Simulation summary

According to optB88-vdW, SrPbHf2O6 (P4/mmm) (on the lattice of SrPbTi2O6) has a theoretical electronic band gap of 3.55 eV. According to PW91, Ag3Cu3Al2 (Pm) (on the lattice of Ag3Cu3Sn2) has a D(E) averaged from about 0.2 eV below to about 0.2 eV above EF of 0.335 states/eV per atom. According to PET-OMAD-S (machine-learned potential), Cd4S2SeTe (Pm) (external pressure of 1.5 GPa) has an average volume per atom of 27.0 Å³ per atom. According to LDA, AlCu2Ag2 (Immm) (biaxially strained by +2.4% in the (100) plane, cell otherwise fixed) has a D(E) averaged from about 0.2 eV below to about 0.2 eV above EF of 0.279 states/eV per atom. When Se (P3121) is measured, the smallest direct gap is 1.95 eV (at an unstated temperature). At the HSE06@PBE level, t-Se shows a theoretical Eg^dir of 1.710 eV. Experimentally, SrHfO3 (Pm-3m) has a band gap of 6.1 eV (cubic perovskite). According to HSE06@PBE, cubic SrHfO3 (Pm-3m) has a theoretical electronic band gap of 5.57 eV. According to PBEsol, AlNiCoFe (P4mm) has a lattice constant a of 2.867 Å, a length of lattice vector c of 5.514 Å, a calculated density of 7.343 g/cm³ and a ⟨dNN⟩ of 2.431 Å. At the LDA (VWN) level, Ti (Im-3m) shows a D(E) averaged from about 0.2 eV below to about 0.2 eV above EF of 2.012 states/eV per atom and a ⟨vF⟩ of 3.313 10⁵ m/s. According to PBE, a 2D form of BiSbTe3 has a lattice constant a of 4.367 Å, a ⟨dNN⟩ of 3.081 Å and a vertical distance between the top and bottom atoms of 7.497 Å. According to r2SCAN, MnFeCo3Pt3 (R-3m) (remark: doubtful: it includes the strain energy of another functional's geometry) has a heat of formation of -0.19 eV per atom. At the PBEsol level, Mo2ReTaP4 (Pmm2) (ε_biax = -2% in the (001) plane) shows a D(E) averaged from about 0.2 eV below to about 0.2 eV above EF of 0.348 states/eV per atom. According to PBE, Zr3HfS8 (Pmm2) has an average volume per atom of 20.8 Å³ per atom. According to PBEsol, Ni6PtFe (P4/mmm) (+3.6% shear, axes [110] and [001]) has a D(E) averaged from about 0.2 eV below to about 0.2 eV above EF of 1.245 states/eV per atom, a spin polarization ratio near the Fermi energy of -61.25 %, a largest atomic spin magnetic moment of 2.807 μB, an energy difference ΔE with respect to the unstrained lattice of 6.154 meV per atom and a shear stress of 4.942 GPa. According to PET-OMAD-S (machine-learned potential), Sc2CuInO4 (P-6m2) has an average volume per atom of 13.4 Å³ per atom. At the EAM (force field) level, β′-AgMg (-1.5% uniaxial strain parallel to [110]) (remark: without LO-TO splitting) shows a highest optical phonon frequency at Γ of 245 cm-1. At the PBEsol level, Al7Pt (Cmmm) (remark: doubtful: the k-mesh, or the interpolation on it, may be too coarse) shows a D(E) averaged from about 0.2 eV below to about 0.2 eV above EF of 0.357 states/eV per atom. At the MACE-MPA-0 (machine-learned potential) level, ZrZnF6 (Fm-3m) (at the lattice parameters of NiZrF6) shows a compression modulus of 96 GPa. According to r2SCAN+D3(BJ), In2SbBr (Cm) has a heat of formation of -0.36 eV per atom. According to PBE, HgCoTb (Pnma) has a heat of formation of -0.16 eV per atom. According to PBE+D3(BJ), In4CdAs4O (R3m) (remark: doubtful: it includes the strain energy of another functional's geometry) has a heat of formation of -0.26 eV per atom. At the PBE level, HfGeSi2O8 (Pmmm) shows a longest Ge bond length in the first coordination shell of 1.940 Å. At the GFN1-xTB (tight binding) level, WSe3 (Pm-3m) shows a D(E) averaged from about 0.2 eV below to about 0.2 eV above EF of 0.638 states/eV per atom and a ⟨vF⟩ of 2.986 10⁵ m/s. At the SCAN level, hexagonal Laves phase Fe2Hf (at the lattice parameters of TiFe2) shows a D(E) averaged from about 0.4 eV below to about 0.4 eV above EF of 0.614 states/eV per atom, a spin polarization ratio near the Fermi energy of -9.25 % and a largest atomic spin magnetic moment of 2.082 μB. At the HSE06@PBE level, CaZrO2I2 (P4mm) shows a theoretical electronic band gap of 2.10 eV.